Simulation summary

According to mBJ, tetragonal ScHf$_2$NbO$_8$ [I$\bar{4}$m2] (using the AlHf$_2$NbO$_8$ cell parameters) has a theoretical direct gap E$_g$,dir of 3.930 eV.

At the LDA level, A15 Nb$_3$Ir ((111) in-plane biaxial strain of +1.2%) shows a theoretical band gap of 0.0 eV. Experiment gives unstrained Nb3Ir (Pm-3n) a band gap of 0 eV (a metal, no gap).

According to GGA-PBEsol, tetragonal SrCuSeF [P4/nmm] (under biaxial strain of +1.5% in the (001) plane, other dimensions fixed) has an onset of the high-absorption region (α ≥ 10/μm) of 2.427 eV, an optical reflectance for 589 nm light of 24.56 %, a RI at 589 nm of 2.928, an extinction coefficient at 589 nm of 0.309, a RI at 193 nm of 1.956 and an extinction coefficient at 193 nm of 2.126.

At the r²SCAN level, monoclinic In$_8$Al$_2$P$_8$BiSb [Pm] ((010) in-plane biaxial strain of +1%) shows an a-axis lattice constant of 7.383 Å, a b of 4.209 Å, a cell parameter along the c axis of 17.53 Å, a density ρ of 4.774 g/cm^3, an average nearest-neighbor distance of 2.540 Å and a smallest first-neighbour distance of bismuth of 2.670 Å.

At the LDA level, cubic Rh$_3$Ga [Fm$\bar{3}$m] (remark: doubtful) shows an E$_f$ of -0.1 eV atom⁻¹.

At the GGA-PBEsol level, orthorhombic Ta$_3$Au [Cmmm] (pressurized to 8 GPa) shows a volume per atom of 17 A^3/atom. In experiments on Ta3Au (Pm-3n) at ambient pressure, the volume is 17.78 Å³/atom (diffraction).

According to HSEsol, beta-O ((0001) in-plane biaxial strain of +1%) has a magnetic moment of 1.0 μ_B/atom.

According to GGA-PBEsol, SnPtS4 [P-4m2] has a ΔE relative to the Imma configuration of -4.150 meV/atom and a hole effective mass (harmonic mean over directions) of 0.928 mₑ.

At the r²SCAN level, hexagonal NaBeAs [P6$_3$/mmc] ((10$\bar{1}$0) in-plane biaxial strain of +1%) shows a volume per atom of 19 A^3/atom. When unstrained NaBeAs (P63/mmc) is measured, the volume is 18.85 Å³/atom (diffraction).

According to PBEsol+D3(BJ), orthorhombic ordered In$_{0.5}$Al$_{0.5}$P$_{0.25}$As$_{0.75}$ [Cmm2] ((001) in-plane biaxial strain of -1.5%) has a volume per atom of 24 A^3/atom.

At the HSE level, Sc2AsSb [P63/mmc] shows a mean density of states in a window of roughly ±0.2 eV centred on E$_F$ of 0.134 states/eV per atom.

According to SCAN, monoclinic Mg$_2$SnZnO$_4$ [P2/m] has a theoretical band gap of 0.8 eV.

At the r²SCAN level, tetragonal UPTe [I4/mmm] (remark: doubtful) shows an E$_f$ of -1.0 eV atom⁻¹.

According to TASK, tetragonal GaBSi$_4$As$_2$ [I$\bar{4}$] has a theoretical direct gap E$_g$,dir of 0.492 eV.

According to mBEEF, NbW4PtAl2 [Pm] has a volume per atom of 15 A^3/atom.

According to HSE, K2MoOCl5 [I4mm] has a volume per atom of 27 A^3/atom. In the lab, K2MoOCl5 (Pnma) shows a volume of 25.21 Å³/atom (diffraction).